Computed values

Crystal; Space group; experimental value; Theory; Volume per atom [Å³ per atom]
sigma-phase OsW2; -; -; r2SCAN meta-GGA; 15.4
Cr8PaTiSn7As7O48; C2; -; r²SCAN+U; 10.5
PtNiP4; P21/c; -; r²SCAN+rVV10; 14.5
CuBiOS; P4/nmm; -; rev-vdW-DF2; 16.1
Al5Si18C20PN4; P1; -; HSEsol; 10.2
Pd5S; I4/m; -; r2SCAN meta-GGA; 15.7
Ba4Cu2MgScO5TeSeF; P4/nmm; -; HSE06+D3; 17.5
Cd2Sn2Sb3P; C2; -; r²SCAN+rVV10; 31.8
CdLaPSe; P3m1; -; r²SCAN+rVV10; 27.6
TiO2; Pnnm; TiO2 (P42/mnm): volume = 10.41 Å³/atom (diffraction); r2SCAN meta-GGA; 11.7
WV2C3; Immm; -; r2SCAN meta-GGA; 9.4
NbHfC2; R-3m; -; DFT (PBEsol); 11.6
SbI3Br2Cl6; P-1; -; r²SCAN+D4; 33.9
AlLa3O6; Pnma; -; HSE06 hybrid DFT; 16.9
WSi2O7; Pmma; -; r2SCAN meta-GGA; 15.6
Ir20Y23; P-3m1; -; r2SCAN meta-GGA; 21.1